First-principles data

With DFT (PBEsol), we obtain for zinc blende AlAs (F-43m, No. 216) (+1% biaxial strain parallel to (111)) a hole effective mass (harmonic mean over directions) of 0.226 m₀, an elastic strain energy of 2.168 meV/atom and an average in-plane normal stress (+ tensile, − compressive) of 1.534 GPa.
With PBE+D3(BJ), we obtain for CdI2-type H2O2Zn (remark: doubtful) a hole effective mass (harmonic mean over directions) of 1.256 m₀.
With AM05, we obtain for w-BN (P63mc) a hole effective mass (harmonic mean over directions) of 0.692 m₀.
With DFT (r2SCAN), we obtain for antifluorite Rb2S (Fm-3m) (+1.5% uniaxial strain along [001]) (remark: doubtful) a hole effective mass (harmonic mean over directions) of 2.803 m₀.
With DFT (LDA), we obtain for B2NP (P-4m2) (-1.5% biaxial strain in the (001) plane) a hole effective mass (harmonic mean over directions) of 0.298 m₀.
With DFT (r2SCAN), we obtain for zinc blende GaP (+1% biaxial strain parallel to (001)) a hole effective mass (harmonic mean over directions) of 0.220 m₀, an elastic strain energy of 1.881 meV/atom and an average in-plane normal stress (+ tensile, − compressive) of 1.478 GPa. When unstrained GaP (F-43m) is measured, the hole mass is 0.67 m_e (300 K).
With r2SCAN+rVV10, we obtain for ordered ZnS0.5Te0.5 (P-4m2, No. 115) a hole effective mass (harmonic mean over directions) of 0.281 m₀.
Calculations on CCaN2 (R-3m, No. 166) with DFT (PBEsol) yield a hole effective mass (harmonic mean over directions) of 0.821 m₀.
With WC, we obtain for AlAsGa2P2 (I-4m2, No. 119) a hole effective mass (harmonic mean over directions) of 0.215 m₀.
Calculations on CCdS3 (R-3c, No. 167) with DFT (PBEsol) (remark: doubtful) yield a hole effective mass (harmonic mean over directions) of 0.882 m₀.
With DFT (PBE), we obtain for zinc blende TeZn a hole effective mass (harmonic mean over directions) of 0.193 m₀. Experimentally, it has a hole mass of 0.6 m_e (zinc blende, single value).
With DFT (PBEsol), we obtain for rock salt MgSe (Fm-3m, No. 225) a hole effective mass (harmonic mean over directions) of 0.343 m₀, a G_Hill of 44.57 GPa, a Hill Young's modulus E_H of 109.0 GPa, an elastic tensor component C11 of 127.9 GPa and an elastic tensor component C12 of 34.35 GPa.
With SCAN, we obtain for c-AsB (uniaxial [111] strain of +3%) a hole effective mass (harmonic mean over directions) of 0.239 m₀, an elastic strain energy of 12.61 meV/atom and a stress along the uniaxial loading direction (positive for tension) of 9.736 GPa.
Calculations on pyrite-type MgSe2 with BLYP yield a hole effective mass (harmonic mean over directions) of 0.820 m₀.
With mBJ, we obtain for ordered Sc0.5Al0.5N (P4/mmm, No. 123) (uniaxial [110] strain of +3.6%) a hole effective mass (harmonic mean over directions) of 0.398 m₀.
With DFT (PBE), we obtain for zinc-blende BP (F-43m) (at 6 GPa) a hole effective mass (harmonic mean over directions) of 0.282 m₀.
Calculations on zinc blende ClCu (F-43m, No. 216) with DFT (r2SCAN) yield a hole effective mass (harmonic mean over directions) of 1.011 m₀. Experimentally, it has a hole mass of 2 m_e (experimental value from a literature table).
With DFT (PBEsol), we obtain for MgZnSe2 (R-3m) (+1.12% shear strain between [11-20] and [0001]) (remark: doubtful: the gap is so narrow that the bands may be inverted) a hole effective mass (harmonic mean over directions) of 0.543 m₀.
Calculations on rock salt SeSr (uniaxial [001] strain of -0.75%) with DFT (PBEsol) yield a hole effective mass (harmonic mean over directions) of 0.402 m₀, a G_Hill of 29.59 GPa, a Hill Young's modulus E_H of 73.27 GPa, an elastic strain energy of 0.599 meV/atom and a stress along the uniaxial loading direction (positive for tension) of -0.812 GPa.
Calculations on dolomite C2CaMgO6 (R-3, No. 148) (at a pressure of 6 GPa) with DFT (PBEsol) (remark: doubtful) yield a hole effective mass (harmonic mean over directions) of 3.698 m₀.
With DFT (LDA), we obtain for NaN3 (R-3m) (+1% uniaxial strain along [0001]) a hole effective mass (harmonic mean over directions) of 2.009 m₀, an elastic strain energy of 0.389 meV/atom and a stress along the uniaxial loading direction (positive for tension) of 0.958 GPa.
Calculations on zinc-blende ZnS (F-43m) (+1.5% biaxial strain in the (001) plane) with optB88-vdW yield a hole effective mass (harmonic mean over directions) of 0.378 m₀, an elastic strain energy of 2.133 meV/atom and an average in-plane normal stress (+ tensile, − compressive) of 1.237 GPa. Measurements on unstrained ZnS (zincblende, F-43m) find a hole mass of 0.59 m_e (300 K).
With DFT (LDA), we obtain for rock salt BaTe (Fm-3m, No. 225) (uniaxial [110] strain of -1.5%) a hole effective mass (harmonic mean over directions) of 0.331 m₀, an elastic strain energy of 1.067 meV/atom and a stress along the uniaxial loading direction (positive for tension) of -0.562 GPa.
With TPSS, we obtain for BInPSb (R3m, No. 160) a hole effective mass (harmonic mean over directions) of 0.159 m₀.
Calculations on Ta3NbRu4Sb4 (P-43m) with DFT (PBEsol) yield a hole effective mass (harmonic mean over directions) of 0.660 m₀, a G_Hill of 74.76 GPa, a Hill Young's modulus E_H of 198.6 GPa, an ω_max(Γ) of the simulation cell of 259.1 cm⁻¹, a TaRuSb–NbRuSb mixing energy (F-43m endmembers as reference) of -0.800 meV/atom and an isotropic Poisson ratio (VRH) of 0.328.
Calculations on BaMg2Sb2 (P-3m1, No. 164) with DFT (r2SCAN) yield a hole effective mass (harmonic mean over directions) of 0.275 m₀.
With DFT (PBE), we obtain for cubic SeZn (+1.5% biaxial (001) strain at constant perpendicular cell length) a hole effective mass (harmonic mean over directions) of 0.208 m₀, an elastic strain energy of 3.376 meV/atom and an average in-plane normal stress (+ tensile, − compressive) of 1.789 GPa. Experiment gives unstrained SeZn (F-43m) a hole mass of 0.6 m_e (density-of-states).
With DFT (PBEsol), we obtain for ordered In0.5Al0.5P0.5As0.5 (Pmm2, No. 25) a hole effective mass (harmonic mean over directions) of 0.176 m₀, a G_Hill of 35.02 GPa, a Hill Young's modulus E_H of 90.04 GPa, an isotropic Poisson ratio (VRH) of 0.286 and a calculated Vickers hardness (empirical relation) of 5.287 GPa.
Calculations on zinc-blende InP (F-43m) (at 4 GPa) with DFT (PBEsol) yield a hole effective mass (harmonic mean over directions) of 0.146 m₀, a G_Hill of 31.70 GPa, a Hill Young's modulus E_H of 84.57 GPa, an elastic tensor component C11 of 111.1 GPa and an elastic tensor component C12 of 71.71 GPa. In the lab, InP (F-43m) at ambient pressure shows a hole mass of 0.56 m_e (300 K), a Young's modulus of 86 GPa, a C11 of 101.1 GPa (298 K) and a C12 of 56.1 GPa (298 K). In the lab, InP (zincblende, F-43m) at ambient pressure shows a shear modulus of 36.5 GPa (isotropic polycrystal average).
With PBE+D3(BJ), we obtain for β-CSi a hole effective mass (harmonic mean over directions) of 0.509 m₀. Experiment gives it a hole mass of 0.45 m_e (3C).
Calculations on SnSi5 (I-4m2) with DFT (LDA) (remark: doubtful: the gap is so narrow that the bands may be inverted) yield a hole effective mass (harmonic mean over directions) of 0.195 m₀.
With DFT (r2SCAN), we obtain for half-Heusler BiCoZr a hole effective mass (harmonic mean over directions) of 1.165 m₀.